First-principles data

- orthorhombic germanium selenide, -1% (001) biaxial strain: r²SCAN+rVV10 cell parameter a 10.86 angstrom, b-axis length 3.762 angstrom, lattice parameter c 4.597 angstrom, volumetric mass density 5.362 g/cm^3, mean nearest-neighbour distance 2.551 angstrom, shortest center-to-vertex distance in the Se coordination polyhedron 2.551 angstrom; vs experiment: GeSe (orthorhombic Pnma): a = 10.828, b = 3.834, c = 4.382 Å (300 K, Pnma setting, powder XRD, on the paper's own axes); unstrained GeSe (orthorhombic, Pnma): density 5.52 g/cm³
- niobium arsenide (NbAs) (I41md), -1.2% (100) biaxial strain: SOGGA11 lowest zone-centre optic mode frequency (negative when imaginary) 141.7 cm⁻¹
- NbW4VC6 (P-6m2): r²SCAN resistivity ρ at 300 K 39.4 uOhm cm
- Ba3SnS4O (R3m): MACE-MPA-0 (machine-learned potential) VRH shear modulus G 11.37 GPa, E_Hill 31.24 GPa, second-order elastic constant C11 69.27 GPa, second-order elastic constant C12 51.43 GPa, second-order elastic constant C13 27.28 GPa, second-order elastic constant C33 43.90 GPa
- Ta2NbCN2 (Cm): HISS calculated band gap 0.00 eV
- Ba2LaTaO6 (R-3), +2.4% (10-10) biaxial strain: AM05 calculated smallest valence-to-conduction band gap at the same k-point 3.654 eV
- Na3HCl2 (P-3m1): GGA-PBEsol bulk elastic modulus 24 GPa
- Hg3Zn2Te5 (I-4m2): r²SCAN+rVV10 formation enthalpy -0.29 eV atom⁻¹
- Hf5ZrAuSn (Pmm2): PET-OMat-S (machine-learned potential) VRH shear modulus G 65.54 GPa, E_Hill 165.8 GPa, highest phonon frequency at q = 0 for the cell used in the calculation 230.7 cm⁻¹, ΔE_mix vs. Pm-3 Zr6AuSn and Pm-3 Hf6AuSn 1.476 meV/atom, VRH Poisson's ratio 0.265, v_L (polycrystal) 4.009 km s⁻¹
- Rb2TlGaSe6 (Cm): r²SCAN lowest zone-centre optic mode frequency (negative when imaginary) -130.5 cm⁻¹
- Sr2PbSiCl2 (C2/c): PET-MAD-S 1.6 (machine-learned potential) V/N 31.4 Å³ per atom
- CrB-type niobium monoboride: r²SCAN longest Nb–neighbour distance in the first coordination sphere 2.592 angstrom